DFT results

| Compound | Space group | Case | Theory | Remark | Result | experiment |
|---|---|---|---|---|---|---|
| Mg2ScWS3O3 | P1, #1 | - | SCAN+rVV10 | - | calculated band gap 0.0 eV | - |
| Li4AgBr5 | R3m, #160 | - | DFT-HSE06 | - | calculated band gap 3.8 eV | - |
| Zr3Mg2 | R-3m, #166 | - | DFT-HSE06 | - | calculated band gap 0.0 eV | - |
| Rh4S3OCl4 | P3m1, #156 | - | evGW0@r2SCAN | - | calculated band gap 1.9 eV | - |
| Fr2PdH6 | Fm-3m, #225 | at 1 GPa | DFT-HSE06 | - | calculated minimum direct energy gap 4.322 eV | - |
| Sc2HfZn | P4/mmm, #123 | - | DFT-PBEsol | without LO-TO splitting | ω_max(Γ) 198 cm⁻¹ | - |
| Pb2Ge3SeTe4 | Imm2 | - | HISS | - | volume 30 Å^3/atom | - |
| LaSeO3F | P-1, #2 | -3% uniaxial strain along [001] | DFT-PBEsol | - | lowest Γ-point phonon frequency excluding acoustic modes (imaginary reported as negative) 36.69 cm⁻¹; average ε_∞ 3.071; static refractive index n(0) averaged over directions 1.752 | - |
| Al3P2As | P3m1, #156 | - | GFN1-xTB (tight binding) | - | second-order elastic constant C44 29.73 GPa; Poisson's ratio (Voigt–Reuss–Hill average) 0.287; empirically estimated Vickers hardness 5.200 GPa; polycrystalline longitudinal sound velocity 6.406 km s⁻¹; transverse sound velocity v_t of the polycrystalline aggregate 3.501 km s⁻¹; Debye temperature (elastic) 418.3 K | - |
| KRh2P2 | I4/mmm, #139 | - | DFT-PBEsol | - | volume 19 Å^3/atom | volume 19.59 Å³/atom (diffraction) |
| ordered Mg0.6Zn0.4S0.6Se0.4 | R3m, #160 | - | PET-OMat-S (machine-learned potential) | - | second-order elastic constant C44 17.49 GPa; Poisson's ratio (Voigt–Reuss–Hill average) 0.327; polycrystalline longitudinal sound velocity 5.066 km s⁻¹; transverse sound velocity v_t of the polycrystalline aggregate 2.568 km s⁻¹; Debye temperature (elastic) 299.9 K | - |
| MnW3B8 | Fmmm, #69 | - | r2SCAN+rVV10 | not the ground state | volume 9 Å^3/atom | - |